With DFT (PBEsol), we obtain for AuAsSn2O6 (space group Pmm2) a cell volume per atom of 13.1 A^3/atom. With SevenNet-0 (machine-learned potential), we obtain for CaPbTi2O6 (space group No. 121) a cell volume per atom of 12.0 A^3/atom. Calculations on ordered Ta1.5Nb0.5O5 (space group No. 6) with PET-OMat-S (machine-learned potential) yield a cell volume per atom of 14.2 A^3/atom. Calculations on NbIrCoNi (space group No. 47) with SevenNet-l3i5 (machine-learned potential) yield a cell volume per atom of 13.4 A^3/atom. With PBE+U, we obtain for Gd2MnGa8 (space group No. 123) a cell volume per atom of 19.1 A^3/atom. Calculations on selenium (Se) (space group No. 221) with DFT-LDA yield a cell volume per atom of 21.3 A^3/atom. Experiment gives Se (P21/c) a volume of 30.28 Å³/atom (diffraction). Calculations on Pb2ZrTiO6 (space group Pmm2) (+1.5% biaxial strain in the (010) plane) with DFT (PBEsol) yield a cell volume per atom of 13.9 A^3/atom. With PET-OMat-S (machine-learned potential), we obtain for ZnMn2O4 (space group Imma) (-1% biaxial strain in the (001) plane) a cell volume per atom of 11.3 A^3/atom. As measured, unstrained ZnMn2O4 (I41/amd) has a volume of 10.80 Å³/atom (diffraction). Calculations on HfN (space group P63/mmc) with r2SCAN meta-GGA yield a cell volume per atom of 11.5 A^3/atom. Experiment gives HfN (Fm-3m) a volume of 11.53 Å³/atom (diffraction). With DFT-LDA, we obtain for nitratine (NaNO3) (space group R-3c) a cell volume per atom of 11.3 A^3/atom. Experiment gives it a volume of 12.48 Å³/atom (293 K, diffraction). With MACE-MPA-0 (machine-learned potential), we obtain for W2NbGeSi5 (space group No. 8) a cell volume per atom of 14.1 A^3/atom. With DFT (PBE), we obtain for VSi5C6 (space group No. 115) a cell volume per atom of 10.7 A^3/atom. With SevenNet-l3i5 (machine-learned potential), we obtain for Cd6Te5Se (space group P31m) a cell volume per atom of 35.4 A^3/atom. With MACE-MPA-0 (machine-learned potential), we obtain for SnAl2GeO6 (space group R3) (+2.4% biaxial strain in the (0001) plane) a cell volume per atom of 11.0 A^3/atom. With r²SCAN+rVV10, we obtain for W2SSe3 (space group P3m1) (+1.5% uniaxial strain along [1-100]) a cell volume per atom of 20.2 A^3/atom. With r2SCAN meta-GGA, we obtain for La2GaYO6 (space group No. 148) a cell volume per atom of 13.6 A^3/atom. Calculations on Pt3PdSi4 (space group No. 6) (under biaxial strain of +0.75% in the (010) plane) with DFT (PBE) yield a cell volume per atom of 15.5 A^3/atom. With DFT-LDA, we obtain for Ag2CuSn (space group No. 156) (at 2.5 GPa) a cell volume per atom of 16.7 A^3/atom. Calculations on ordered In0.5Al0.25Ga0.25P0.75As0.25 (space group No. 8) with r²SCAN+D3(BJ)-ATM yield a cell volume per atom of 23.2 A^3/atom. With r2SCAN meta-GGA, we obtain for In2Al2As3Bi (space group No. 6) a cell volume per atom of 27.7 A^3/atom. Calculations on B2 nickel monoaluminide (under biaxial strain of +1% in the (001) plane) with r2SCAN meta-GGA yield a cell volume per atom of 11.8 A^3/atom. As measured, unstrained NiAl (Pm-3m) has a volume of 11.96 Å³/atom (diffraction). With DFT (PBEsol), we obtain for YSc4InN6 (space group No. 8) a cell volume per atom of 11.9 A^3/atom. With r2SCAN meta-GGA, we obtain for Ti2PdNiSi4 (space group No. 6) (at 1.5 GPa) a cell volume per atom of 13.9 A^3/atom. With PET-MAD-S 1.6+D3(BJ) (machine-learned potential), we obtain for InBNP (space group P3m1) (-2.4% biaxial strain in the (0001) plane) a cell volume per atom of 13.2 A^3/atom. Calculations on GaAl2As3 (space group P3m1) with revPBE+D3(BJ) yield a cell volume per atom of 22.5 A^3/atom. With GFN1-xTB (tight binding), we obtain for CuPt-ordered GaP0.5As0.5 a cell volume per atom of 23.2 A^3/atom. Calculations on LaH2F (space group No. 191) with PW91 yield a cell volume per atom of 17.6 A^3/atom. With DFT-LDA, we obtain for Nb2Ni3Ag (space group No. 166) (remark: doubtful) a cell volume per atom of 13.3 A^3/atom. With DFT (PBE), we obtain for ordered SrZrSe1.5Te1.5 (space group No. 38) a cell volume per atom of 32.5 A^3/atom. Calculations on InGa2P3 (space group No. 119) (uniaxial strain ε = -1.2% along [100]) with MACE-MPA-0 (machine-learned potential) yield a cell volume per atom of 22.7 A^3/atom. With SevenNet-0 (machine-learned potential), we obtain for NiIn3 (space group P63/mmc) (remark: doubtful: it relaxed to a cell whose proportions differ from the given one's by over 8%) a cell volume per atom of 23.9 A^3/atom. With vdW-DF-cx, we obtain for delta-TiCu (uniaxial strain ε = +3.6% along [100]) a cell volume per atom of 13.8 A^3/atom. Experimentally, unstrained TiCu (P4/mmm) has a volume of 14.08 Å³/atom (diffraction).